Calculated properties

HSE06 gives CaMg2TeO6 in R3 a theoretical least direct gap of 5.15 eV and a theoretical band gap with spin-orbit coupling of 4.97 eV.
r2SCAN predicts that Er3NiSi3 in C2/m (remark: 4f moments left out) has a net moment of 0.00 μB per atom.
the Bethe-Salpeter equation for an X-ray absorption spectrum (on r²SCAN's bands) gives NOF3 in Cc a cross-section at the first peak of the F K edge by the Bethe-Salpeter equation of 4.471 Mb.
r2SCAN predicts that cubic sodium tungsten bronze Na₃W₄O₁₂ in Im3̄, no. 204 has a theoretical band gap of 0.00 eV.
r²SCAN+rVV10 predicts that trigonal ZrHg₃Cd₅ in P31m, no. 157 has a net moment of 0.00 μB per atom.
HSE06 predicts that CsLiWO4 in P63 has a theoretical least direct gap of 6.23 eV and a density of 4.44 g/cm³.
r²SCAN+rVV10 gives tetragonal CdIn₂Te₄ in I4/m, no. 87 a static permittivity of 13.6.
HSE06 predicts that tetragonal CdP₂ has a theoretical least direct gap of 2.30 eV. In the lab, it shows a band gap of 2.02 eV (single crystal, 293 K).